Calculated properties

Calculations on antifluorite Mg2Sn (Fm-3m) (on the lattice of Mg2Pb) with hybrid DFT (HSE06) (remark: doubtful: the gap is so narrow that the bands may be crossed or inverted) yield a calculated Eg^dir of 1.903 eV. When unstrained Mg2Sn (Fm-3m) is measured, the smallest direct gap is 1.2 eV.
With DFT (r2SCAN), we obtain for rock-salt HfN (Fm-3m) (remark: without LO-TO splitting) a highest Γ-point phonon frequency of 500 cm⁻¹.
With MACE-MPA-0 (machine-learned potential), we obtain for orthorhombic Sn₂CSi₅ (Cmm2) (remark: without LO-TO splitting) a highest Γ-point phonon frequency of 547 cm⁻¹.
With DFT-PBEsol, we obtain for rhombohedral Pb₃Si₃N₈ (R3) (fixed Ge₃Si₃N₈ cell) a calculated Eg^dir of 1.492 eV.
Calculations on cubic BiPb (Fm3̄m) with DFT-PBE (remark: without LO-TO splitting) yield a highest Γ-point phonon frequency of 63 cm⁻¹.
With hybrid DFT (HSE06), we obtain for trigonal Pb₂SnSeTe₂ (P3m1) a calculated Eg^dir of 0.695 eV.
With GW (G0W0 from PBE), we obtain for cubic LaAlO3 (Pm-3m) (+1.5% uniaxial strain along [110]) a calculated Eg^dir of 4.750 eV. In the lab, unstrained LaAlO3 (perovskite, R-3c) shows a band gap of 5.6 eV.
Calculations on monoclinic Sn₃AgAu (C2) with DFT-PBE yield a mean density of states in a window of roughly ±0.2 eV centred on EF of 0.366 states/eV per atom.
Calculations on orthorhombic In₄O₄TeSe (Cmmm) with SevenNet-l3i5 (machine-learned potential) yield a softest optical mode frequency at q = 0 (negative if unstable) of -89.34 cm⁻¹.
With DFT-PBEsol, we obtain for cubic SrF₂ (Fm3̄m) (remark: without LO-TO splitting) a highest Γ-point phonon frequency of 283 cm⁻¹. Measurements on it find a highest zone-centre phonon of 383 cm⁻¹ (fluorite, 300 K).
Calculations on monoclinic As₃Sb (Pm) (1 GPa) with DFT (LDA) (remark: without LO-TO splitting) yield a highest Γ-point phonon frequency of 216 cm⁻¹.
Calculations on orthorhombic HfSnSi₂O₈ (Cmmm) (fixed SnGeSi₂O₈ cell) with DFT (r2SCAN) yield a calculated bandgap of 4.34 eV.
With DFT-PBE, we obtain for triclinic V₄BiAgO₁₂ (P1̄) ([010] axis strained uniaxially by -1.5%) a V/N of 15.6 Å³/atom.
With DFT-PBEsol, we obtain for orthorhombic NbTaTiN₃ (Imm2) (+2.4% (010) biaxial strain) a V/N of 10.5 Å³/atom.
Calculations on Al5Ga3N8 (P-4) (-1.2% biaxial strain in the (100) plane) with DFT-PBE yield an E_strain of 2.799 meV/atom and an average in-plane stress (tensile positive) of -3.342 GPa.
With PBE+D3(BJ), we obtain for trigonal ordered W₀.₅Mo₀.₅Se₂ (P3̄m1) a unit-cell edge length a of 3.279 Å, a c-axis length of 25.51 Å, a ρ_calc of 8.325 g/cm³, a mean nearest-neighbor separation of 2.532 Å, a shortest W–X distance (X in the first shell) of 2.536 Å and a maximum first-shell W–neighbour separation r_max of 2.536 Å.
With DFT-PBEsol, we obtain for InN a V/N of 15.4 Å³/atom. Experiment gives InN (P63mc) a volume of 15.39 Å³/atom (diffraction).
Calculations on NiAs-type MoN (P63/mmc) with DFT (LDA) yield a V/N of 9.7 Å³/atom. Experiment gives MoN (P63mc) a volume of 10.01 Å³/atom (diffraction).
With WC, we obtain for trigonal ordered Cd₀.₂₅Mg₀.₇₅S₀.₇₅Te₀.₂₅ (P3m1) (+1% (0001) biaxial strain) a calculated Eg^dir of 0.950 eV.
Calculations on orthorhombic Ga₂YKSb₂ (Pmm2) (3 GPa) with DFT-PBE yield a unit-cell edge length a of 3.986 Å, a length of lattice vector b of 4.248 Å, a c-axis length of 9.497 Å, a ρ_calc of 5.278 g/cm³, a mean nearest-neighbor separation of 2.851 Å and a shortest Ga–X distance (X in the first shell) of 2.585 Å.
With DFT-PBEsol, we obtain for hexagonal Be (P6₃/mmc) (+1.6% (0001) biaxial strain) (remark: doubtful) an E_strain of 4.186 meV/atom.
Calculations on wurtzite AlAs (P6₃mc) ((101̄0) plane strained biaxially by -3%, remaining dimensions unchanged) with SevenNet-l3i5+D3(BJ) (machine-learned potential) yield a softest optical mode frequency at q = 0 (negative if unstable) of 60.46 cm⁻¹.
Calculations on tetragonal ordered Ga₀.₇₅Al₀.₂₅ (I4/mmm) with DFT-PBE yield a mean density of states in a window of roughly ±0.2 eV centred on EF of 0.414 states/eV per atom and an avg. Fermi velocity vF of 14.28 10⁵ m/s.
Calculations on hexagonal NiPtCo₆ (P6̄m2) ([112̄0] axis strained uniaxially by +1%) with BLYP yield a net magnetization of 1.35 μB per atom.
Calculations on In4Al2P3Sb3 (Cm) (+2.4% uniaxial strain along [100]) with DFT (r2SCAN) yield an E_strain of 3.808 meV/atom and a uniaxial normal stress (compression negative) of 1.829 GPa.
With revPBE, we obtain for orthorhombic ordered SnHf₀.₅Ti₀.₅O₃ (Amm2) ([001] axis strained uniaxially by +1.2%) a hole conductivity effective mass (directional harmonic mean) of 0.510 mₑ.
Calculations on monoclinic GeSi₂N₄ (Pm) with DFT-PBE yield a calculated bandgap of 3.87 eV.
With DFT-PBEsol, we obtain for Ruddlesden-Popper ZrBa₂O₄ (I4/mmm) a V/N of 16.8 Å³/atom. In the lab, it shows a volume of 17.16 Å³/atom (diffraction).
Calculations on HfZr2CN2 (I4mm) with DFT (r2SCAN) yield a calculated bandgap of 0.00 eV.
With MACE-MPA-0 (machine-learned potential), we obtain for tetragonal Ti₂PbCaO₆ (P4mm) (10 GPa) a V/N of 11.6 Å³/atom.
With DFT-PBE, we obtain for a two-dimensional (2D) nanosheet of ScGe₂SbS₅ (in-plane strain: -1%, biaxial) a mean nearest-neighbor separation of 2.635 Å, a separation of the outermost nuclei along the surface normal of 12.59 Å, a shortest Sc–X distance (X in the first shell) of 2.487 Å and a maximum first-shell Sc–neighbour separation r_max of 2.776 Å.
With PET-OMat-S (machine-learned potential), we obtain for rhombohedral WTa₄C₅ (R3̄m) a formation energy per atom of -0.46 eV per atom.